{"formula": "ZnMn₂Na₃P₃", "sg": "P3m1, No. 156", "xc": "r2SCAN+rVV10", "ΔH_f [eV per atom]": -0.49}
{"formula": "NaAlSi", "sg": "Pnma", "xc": "LAK", "ρ [g cm⁻³]": 2.24}
{"formula": "NbCsCl₆", "sg": "F4̄3m, No. 216", "xc": "HSE06", "calculated band-gap energy [eV]": 3.33}
{"formula": "CuPtF6", "sg": "P-1", "xc": "r2SCAN", "atomic volume [Å³/atom]": 12.1, "observed": "volume 12.28 Å³/atom (diffraction)"}
{"formula": "Eu₅Nb₄O₂₀As", "sg": "C2/c, No. 15", "xc": "r2SCAN", "atomic volume [Å³/atom]": 12.8}
{"formula": "Ga₁₁Hg₇Ge₇P₂₅", "sg": "P1, No. 1", "xc": "HSE06", "calculated direct band gap [eV]": 1.28}
{"formula": "tetragonal antiperovskite Mn₃GeN", "xc": "PBE", "ΔH_f [eV per atom]": -0.26}
{"formula": "GaAgSiS₄", "sg": "I4̄, No. 82", "xc": "HSEsol", "atomic volume [Å³/atom]": 21.5}
{"formula": "AlFeBaSe₄", "sg": "P1̄, No. 2", "xc": "r2SCAN+rVV10", "largest site-resolved magnetic moment [Bohr magnetons]": 3.44, "saturation magnetic polarisation J_s [T]": 0.00, "energy of the lowest non-ferromagnetic order relative to the ferromagnetic state [meV per magnetic atom]": -251}
{"formula": "NaSrBr3", "sg": "R-3", "xc": "r2SCAN+rVV10", "atomic volume [Å³/atom]": 33.2}
{"formula": "Co₂F₇", "sg": "P1, No. 1", "xc": "r2SCAN+U", "calculated band-gap energy [eV]": 1.83}
{"formula": "Rb2TcI6", "sg": "Fm-3m", "xc": "r2SCAN with spin-orbit coupling in second variation", "MCA constant K at the r²SCAN level [MJ/m³]": -0.10, "magnetic anisotropy energy (MAE) per magnetic atom calculated with the r²SCAN functional [meV]": -0.221, "orbital moment m_L of the most magnetic atom calculated with r²SCAN [Bohr magnetons]": 0.065}
{"formula": "UNSe", "sg": "Cmce", "xc": "r2SCAN", "remark": "the magnetic order is undecided", "largest site-resolved magnetic moment [Bohr magnetons]": 1.63, "saturation magnetic polarisation J_s [T]": 0.42, "Fermi-level spin polarization magnitude [%]": 100, "energy of the lowest non-ferromagnetic order relative to the ferromagnetic state [meV per magnetic atom]": 4}
{"formula": "KBi(SO4)2", "sg": "R32", "xc": "HSE06", "net spin moment [μB/atom]": 0.00}
{"formula": "Rh₂PdMn₃Te₃", "sg": "Imm2, No. 44", "xc": "r2SCAN", "calculated band-gap energy [eV]": 0.00}
{"formula": "NbMnBr₆", "sg": "R3, No. 146", "xc": "r2SCAN+U+rVV10", "calculated band-gap energy [eV]": 0.25}
{"formula": "Mn₂GdB₆", "sg": "Immm, No. 71", "xc": "r2SCAN", "atomic volume [Å³/atom]": 9.2}
{"formula": "AlRb₃As₂", "sg": "Ibam, No. 72", "xc": "HSE06", "calculated direct band gap [eV]": 1.03}
{"formula": "HoO₂H", "sg": "R3m, No. 160", "xc": "r2SCAN+rVV10", "ρ [g cm⁻³]": 6.62, "formation energy ΔE_cp relative to the most competing phases [meV atom⁻¹]": 106}
{"formula": "Os₂CsP₂", "sg": "I4/mmm, No. 139", "case": "spin-paired calculation", "xc": "r2SCAN", "ρ [g cm⁻³]": 8.38, "crystal binding energy relative to isolated atoms [eV per atom]": 5.21, "total DOS at the Fermi energy [per eV per atom]": 0.49}
{"formula": "Sr₂PN₃", "sg": "Cmce, No. 64", "xc": "HSE06", "calculated direct band gap [eV]": 3.52, "ρ [g cm⁻³]": 4.78, "formation energy ΔE_cp relative to the most competing phases [meV atom⁻¹]": -157}
{"formula": "SnTe₂S₆", "sg": "P3̄, No. 147", "xc": "r2SCAN+rVV10", "atomic volume [Å³/atom]": 25.3}
{"formula": "BOBr", "sg": "P63/m", "xc": "r2SCAN", "ρ [g cm⁻³]": 2.69, "formation energy ΔE_cp relative to the most competing phases [meV atom⁻¹]": 24, "crystal binding energy relative to isolated atoms [eV per atom]": 5.10}
{"formula": "Gd4Mg3Ag9", "sg": "Pm-3m", "xc": "PBE", "ρ [g cm⁻³]": 7.92, "crystal binding energy relative to isolated atoms [eV per atom]": 2.90, "total DOS at the Fermi energy [per eV per atom]": 0.75}
{"formula": "Mn₇Ti₆H₂", "sg": "C2/m, No. 12", "case": "double counting: fixed, kelvin: 600", "xc": "PBEsol+DMFT at 600 K with a fixed double counting, paramagnetic", "PM-state E_gap (DMFT) [eV]": 0.0, "correlation-induced mass enhancement calculated with DMFT": 1.4, "Sommerfeld constant per formula unit calculated within DMFT [mJ/(mol K²)]": 49.6, "largest long-lived local moment of the paramagnet along a single axis from dynamical mean-field theory [Bohr magnetons]": 0.4, "largest DMFT instantaneous on-site magnetic moment (z component) [Bohr magnetons]": 2.04}
{"formula": "Mo₂FeNaO₈", "sg": "C2/m, No. 12", "xc": "r2SCAN+U", "net spin moment [μB/atom]": 0.00}
{"formula": "CoICl", "sg": "I2₁2₁2₁, No. 24", "xc": "r2SCAN+U", "calculated band-gap energy [eV]": 2.61}
{"formula": "BrCl₃", "sg": "C2/m, No. 12", "xc": "r2SCAN+rVV10", "net spin moment [μB/atom]": 0.00}
{"formula": "GdNaRb₂Cl₆", "sg": "P2₁/c, No. 14", "xc": "r2SCAN", "remark": "the magnetic order is undecided", "largest site-resolved magnetic moment [Bohr magnetons]": 6.94, "saturation magnetic polarisation J_s [T]": 0.27, "energy of the lowest non-ferromagnetic order relative to the ferromagnetic state [meV per magnetic atom]": 0.0}
{"formula": "SnPtMg₂", "sg": "F4̄3m, No. 216", "xc": "PBE", "net spin moment [μB/atom]": 0.00}
{"formula": "Ba3NiC2(CN)2", "sg": "P21/m", "xc": "PBE", "ΔH_f [eV per atom]": -0.39}
{"formula": "EuCO₃", "sg": "P2₁/m, No. 11", "xc": "r2SCAN", "atomic volume [Å³/atom]": 13.2}